{"compound": "Ni3PtFe2", "space_group": "P4/mmm", "method": "MACE-MPA-0 (machine-learned potential)", "energy of formation [eV/atom]": -0.06}
{"compound": "Sn2Mn3V2Ta", "space_group": "Amm2", "method": "PET-OMat-S (machine-learned potential)", "energy of formation [eV/atom]": 0.03}
{"compound": "CdCs2ClF3", "space_group": "Immm", "method": "SevenNet-l3i5 (machine-learned potential)", "energy of formation [eV/atom]": -2.28}
{"compound": "Cd2SSe", "space_group": "Pmn21", "method": "MACE-MPA-0 (machine-learned potential)", "energy of formation [eV/atom]": -0.64}
{"compound": "Hf3S5Te", "space_group": "R3", "method": "SevenNet-l3i5 (machine-learned potential)", "remark": "doubtful: it includes the strain energy of another functional's geometry", "energy of formation [eV/atom]": -1.44}
{"compound": "TiHf2CN2", "space_group": "Imm2", "method": "r²SCAN", "remark": "doubtful: it includes the strain energy of another functional's geometry", "energy of formation [eV/atom]": -1.73}
{"compound": "Hg2Cd4S3Se3", "space_group": "P3m1", "method": "GGA-PBE", "energy of formation [eV/atom]": -0.45}
{"compound": "L12 PtFe3", "method": "GGA-PBE", "remark": "doubtful: it includes the strain energy of another functional's geometry", "energy of formation [eV/atom]": -0.06}
{"compound": "BiScSe2Te", "space_group": "R3m", "system": "sheet, 1 layer", "method": "r²SCAN", "remark": "doubtful: it includes the strain energy of another functional's geometry", "energy of formation [eV/atom]": -0.98}
{"compound": "Cr2BaAs2", "space_group": "I4/mmm", "method": "GGA-PBEsol", "remark": "not the ground state", "energy of formation [eV/atom]": -0.45}
{"compound": "Nb3TaLi4O12", "space_group": "R3", "method": "GGA-PBE", "remark": "doubtful: it includes the strain energy of another functional's geometry", "energy of formation [eV/atom]": -2.61}
{"compound": "ordered AlP0.5As0.5", "space_group": "R3m", "method": "r²SCAN", "energy of formation [eV/atom]": -0.68}
{"compound": "Si2GeN4", "space_group": "P21/m", "method": "DFT-LDA", "remark": "doubtful: it includes the strain energy of another functional's geometry", "energy of formation [eV/atom]": -1.21}
{"compound": "TiSnSi2O8", "space_group": "Pm", "method": "r²SCAN", "remark": "doubtful: it includes the strain energy of another functional's geometry", "energy of formation [eV/atom]": -2.66}
{"compound": "La2C2IBr", "space_group": "Cm", "method": "PBE+D3(BJ)", "energy of formation [eV/atom]": -1.18}
{"compound": "orthorhombic PtSi", "method": "GGA-PBE", "remark": "doubtful: it includes the strain energy of another functional's geometry", "energy of formation [eV/atom]": -0.66, "experiment": "formation enthalpy -120 kJ/mol (298.15 K)"}